DFT results

According to HSE06, orthorhombic TaNb₃AsBi₃ (Pmm2) (-1.2% [010] uniaxial strain) has a density of states within about 0.2 eV of the Fermi level of 0.199 states/eV per atom, an energy relative to the unstrained cell of 1.113 meV/atom and a uniaxial stress, positive in tension of -1.294 GPa. According to PBEsol, tetragonal ordered Sn₀.₈Ge₀.₂ (I4/m) (remark: doubtful: a reported test of magnetic order or of stability may not show what is said of it) has a density of states within about 0.4 eV of the Fermi level of 0.563 states/eV per atom and a highest zone-centre vibration of the computed cell of 117.0 cm⁻¹. According to r²SCAN, GaAl4P2As3 (I-4m2) has a static dielectric constant of 10.4. According to r²SCAN, monoclinic InZnAs₂ (P2/m) has a volume of 21.7 Å³/atom. According to PET-OMAD-S (machine-learned potential), GaAlP2 (P3m1) has a mean lattice thermal conductivity at 300 K of 43.52 W/(m K), a lattice thermal conductivity across the c axis at 300 K of 46.71 W/(m K), a lattice thermal conductivity along the c axis at 300 K of 37.13 W/(m K) and a mean lattice thermal conductivity at 300 K with a single isotope of each element of 44.49 W/(m K). According to OFR2, hexagonal Rh₂Ge (P6̄2m) has a density of states within about 0.2 eV of the Fermi level of 0.867 states/eV per atom. According to WC, tetragonal ScZnIn₂ (P4/mmm) has an elastic constant C13 of 50.24 GPa, an elastic constant C33 of 136.7 GPa, an elastic constant C44 of 54.49 GPa, a Poisson's ratio (Hill average) of 0.238, a longitudinal speed of sound in a polycrystal of 4.529 km/s and a transverse speed of sound in a polycrystal of 2.654 km/s. According to r²SCAN, monoclinic Zn₆Se₅O (Pm) (using the Zn₆S₅O cell parameters) (remark: without LO-TO splitting) has a highest zone-center phonon of 524 cm-1. According to r2SCAN+D3(BJ), trigonal RbNaTeCl₆ (P312) (-2.4% [11̄00] uniaxial strain) has a mean electronic relative permittivity of 2.849 and a long-wavelength refractive index (mean over directions) of 1.688. At the PBEsol level, Sr2ZnO3 (Pnma) (+1% biaxial strain in the (100) plane) shows a calculated smallest direct gap of 2.615 eV. According to r²SCAN, Ti6Cd2Cu (Fmmm) (+0.75% uniaxial strain along [010]) has a lowest optical phonon at the zone centre (negative if imaginary) of 85.87 cm⁻¹. As measured, AlN (wurtzite, P63mc) has a density of 3.26 g/cm³ (300 K). According to r²SCAN, tetragonal AlN (P4₂/mnm) has a lattice constant a of 5.282 Å, a lattice constant c of 3.098 Å, a density of 3.150 g/cm³, a mean distance to the nearest neighbour of 1.862 Å, a shortest distance from N to its first shell of neighbours of 1.862 Å and a longest distance from N to its first shell of neighbours of 1.911 Å. According to HSE06, MgCdSi2Sb3As (P1) has a mean distance from Sb to its 4 nearest neighbours of 2.697 Å. At the r2SCAN+SOC level, tetragonal LaMo₂Si₂C (P4/mmm) shows a density of states within about 0.2 eV of the Fermi level of 0.442 states/eV per atom. At the WC level, TiMo₂AlC₂ MAX phase shows a density of states within about 0.4 eV of the Fermi level of 0.444 states/eV per atom. At the rMS-RPBEl level, SnGeSi4 (P3m1) shows a volume of 23.0 Å³/atom. At the HSE06 level, orthorhombic CoNiAgIr (Pmm2) (remark: without LO-TO splitting) shows a highest zone-center phonon of 223 cm-1. At the HSE06 level, cubic ordered LaSe₀.₇₅S₀.₂₅ (Pm3̄m) (using the Y₄Se₃S cell parameters) (remark: doubtful: the k-mesh, or the interpolation on it, may be too coarse) shows a density of states within about 0.2 eV of the Fermi level of 0.501 states/eV per atom. According to MS-PBEl, orthorhombic WCo (Pmma) has a formation energy of 0.08 eV/atom. At the r²SCAN level, HfNb2Mo3 (Cmmm) shows a density of states within about 0.2 eV of the Fermi level of 0.870 states/eV per atom, a Drude plasma energy (mean over directions) of 7.112 eV and a resistivity times mean free path, ρλ (mean over directions) of 6.614 10⁻¹⁶ Ω m². At the PET-OMat-S+D3(BJ) (machine-learned potential) level, monoclinic Sn₇GeAs₈Se₈ (P2) (at 4 GPa) (remark: without LO-TO splitting) shows a highest zone-center phonon of 286 cm-1. At the PBEsol+DMFT level, cubic Ti₃CrN₄ (Pm3̄m) shows a largest lasting moment of a d shell in the paramagnet of 2.297 μB and a largest instantaneous moment of a d shell of 2.753 μB. According to PBEsol, hexagonal BaPt₃Si₂ (P6/mmm) has a bulk modulus of 143 GPa. According to BEEF-vdW, LiAgGa2Te4 (I-42m) has an elastic constant C33 of 45.15 GPa, an elastic constant C44 of 16.75 GPa, a Poisson's ratio (Hill average) of 0.304, a longitudinal speed of sound in a polycrystal of 3.175 km/s, a transverse speed of sound in a polycrystal of 1.685 km/s and an elastic Debye temperature of 177.4 K. According to r²SCAN, trigonal Ta₂NbSi₃C₆ (P3m1) has a density of 6.895 g/cm³, a mean distance to the nearest neighbour of 1.966 Å, a lattice constant a of 3.216 Å, a lattice constant c of 16.44 Å and a mean distance from the Nb site to its 4 nearest neighbours of 2.075 Å. As measured, Ga0.25Al0.75N (alloy, wurtzite, P63mc) has a band gap of 5.25 eV (film, 300 K, deep-UV photoluminescence). At the HSE06 level, rhombohedral ordered Ga₀.₂₅Al₀.₇₅N (R3m) shows a calculated band gap of 4.17 eV. According to MS-PBEl, 1T-MnSe2 (P-3m1) has a calculated band gap of 0.00 eV. According to GAM, rhombohedral RbIrSe₂ (R3̄m) (using the KIrSe₂ cell parameters) has a calculated band gap of 0.99 eV. According to PET-OMat-S (machine-learned potential), ThNBr (P4/nmm) (-1% biaxial strain in the (001) plane) (remark: doubtful: it relaxed to a cell whose proportions differ from the given one's by over 8%) has a lowest optical phonon at the zone centre (negative if imaginary) of 63.22 cm⁻¹. In experiments on unstrained HfO2 (monoclinic, P21/c), the band gap is 5.7 eV. According to HSE06, m-HfO₂ (-2.4% [100] uniaxial strain) has a calculated band gap of 5.74 eV. At the PET-OMAD-S (machine-learned potential) level, Ta2WMoC4 (P3m1) (remark: without LO-TO splitting) shows a highest zone-center phonon of 689 cm-1. At the r²SCAN level, AgCd2BO4 (I-42m) shows a volume of 12.5 Å³/atom.